Simulation summary

According to r2SCAN+D3(BJ)-ATM, monoclinic InTl<sub>2</sub>Na<sub>3</sub>O<sub>6</sub> (C2/m) has a volume of 13 Å³/atom.
At the DFT-r2SCAN level, monoclinic ScAlN<sub>2</sub> (C2/m) (+1.5% biaxial strain parallel to (100)) (remark: without LO-TO splitting) shows a highest Γ-point phonon frequency of 761 cm⁻¹.
According to DFT-PBEsol, Mg2PdO4 (Cmmm) has a volume of 11 Å³/atom.
At the DFT-PBEsol level, Mg3Cd2ZnSe6 (P-4m2) shows a zero-frequency electronic refractive index (directional average) of 2.444.
At the DFT-r2SCAN level, Ti6PtSn2 (P-62m) shows a ΔE<sub>f</sub> of -0.5 eV atom⁻¹.
According to DFT (LDA), tetragonal ZnNiPtTi (I-4m2) ([100] axis strained uniaxially by -2.25%) (remark: doubtful: the average over energy may be far from the value at the Fermi level itself, and can even change the other way) has a density of states N(E) averaged over approximately E<sub>F</sub> ± 0.2 eV of 0.660 states/eV per atom.
At the rVV10 level, ε-InSe ([0001] axis strained uniaxially by +2.4%) (remark: doubtful: differences from other cells or methods may come from unequal k-meshes, smearings or other settings) shows a lowest optical-branch frequency at the BZ center (negative for an imaginary mode) of 15.44 cm⁻¹.
According to MACE-MPA-0 (machine-learned potential), orthorhombic Cu<sub>2</sub>PdTi (Pmmn) (remark: without LO-TO splitting) has a highest Γ-point phonon frequency of 239 cm⁻¹.
At the DFT-HSE06 level, orthorhombic AlCu (Pnma) shows a volume of 14 Å³/atom. When AlCu (C2/m) is measured, the volume is 14.03 Å³/atom (diffraction).
At the DFT (LDA) level, rhombohedral Al<sub>2</sub>GaInN<sub>4</sub> (R3m) (-3.6% biaxial strain parallel to (0001)) shows a strain energy of 41.96 meV per atom and a ⟨σ<sub>∥</sub>⟩ (tension positive) of -16.64 GPa.
According to DFT-r2SCAN, monoclinic Nb<sub>3</sub>CN<sub>2</sub> (Cm) has a ΔE<sub>f</sub> of -1.0 eV atom⁻¹.
According to EAM (force field), hexagonal Mg<sub>2</sub>Ti (P6/mmm) has a G<sub>VRH</sub> of 23.68 GPa, a Hill Young's modulus E<sub>H</sub> of 64.37 GPa, an elastic modulus C<sub>11</sub> of 116.7 GPa, an elastic modulus C<sub>12</sub> of 61.23 GPa, an elastic modulus C<sub>13</sub> of 36.18 GPa and an elastic modulus C<sub>33</sub> of 189.8 GPa.
At the DFT-HSE06 level, tetragonal RbCsGeBr<sub>4</sub> (I4mm) (-2% biaxial strain parallel to (110)) shows a calculated minimum vertical band gap of 1.627 eV.
According to PET-MAD-S 1.6 (machine-learned potential), Fr2BaCl4 (I4/mmm) has a volume of 46 Å³/atom.
At the r2SCAN+D3(BJ) level, tetragonal GaZn<sub>3</sub>Ba (I4mm) shows a volume of 21 Å³/atom.
At the DFT-r2SCAN level, CaZrO3 (R3c) shows a ΔE<sub>f</sub> of -3.6 eV atom⁻¹. When CaZrO3 (Pnma) is measured, the formation enthalpy is -1765.2 kJ/mol (298 K).
At the rVV10 level, trigonal TiHf<sub>2</sub>S<sub>6</sub> (P-3m1) (-1% biaxial strain parallel to (0001)) (remark: without LO-TO splitting) shows a highest Γ-point phonon frequency of 336 cm⁻¹.
At the DFT-r2SCAN level, rhombohedral AlPd (R-3m) shows a volume of 14 Å³/atom.
At the MACE-MPA-0 (machine-learned potential) level, tetragonal Mo<sub>3</sub>Ta<sub>4</sub> (I4/mmm) shows an elastic modulus C<sub>44</sub> of 50.61 GPa, a Poisson's ratio (Voigt–Reuss–Hill average) of 0.368, a speed of sound (longitudinal, polycrystalline) of 5.060 km/s, a v<sub>t</sub> (polycrystal) of 2.311 km/s and a Debye temperature from elastic wave velocities of 301.4 K.
At the AM05 level, orthorhombic CoMnB (Ima2) shows a ΔE<sub>f</sub> of -0.4 eV atom⁻¹.
According to r2SCAN0, tetragonal CdNaAsO<sub>4</sub> (I-4) has a calculated minimum vertical band gap of 5.485 eV.
At the DFT-r2SCAN level, BaZnPt2O6 (Amm2) shows an ε<sub>s</sub> of 14.
According to DFT-PBEsol, tetragonal FeNaI<sub>4</sub> (I-4) (remark: not the ground state; without LO-TO splitting) has a highest Γ-point phonon frequency of 239 cm⁻¹.
According to r2SCANh, CsAuSe (Cmcm) has a volume of 37 Å³/atom. Experiment gives it a volume of 35.34 Å³/atom (diffraction).